Computed values

| Compound | Space group | Case | Functional | Result | experiment |
|---|---|---|---|---|---|
| MgCd2Se3 | P3m1, trigonal | - | PBEsol | calculated band gap 0.8 eV | - |
| TaFePb2Si2 | C2/m | - | PBEsol | E_form 0.3 eV/atom | - |
| Ni4GeSi | Pmmn, orthorhombic | +1.6% uniaxial strain along [010] | PBE | distance from Ni to its farthest first-shell neighbor 2.727 angstrom; avg. transverse strain εT -0.332 % | - |
| Ga-II | I-43d, cubic | +1% biaxial strain in the (111) plane | PBE | N(E) within ~0.2 eV of EF 0.422 states/eV per atom; strain energy -0.235 meV/atom; average in-plane stress (tensile positive) 0.081 GPa | - |
| GdScTe2 | R-3m, rhombohedral | +1.6% uniaxial strain along [1-100] | PET-OMat-S (machine-learned potential) | average volume per atom 28 Å³ per atom | - |
| Si3Ge3N8 | Pm, monoclinic | - | HSE06@PBE | calculated band gap 4.7 eV | - |
| MgO | Fm-3m | - | r2SCAN+D3(BJ) | average volume per atom 9 Å³ per atom | volume 9.34 Å³/atom (296 K, diffraction) |
| WCu | P4/mmm, tetragonal | - | PBEsol | average volume per atom 14 Å³ per atom | - |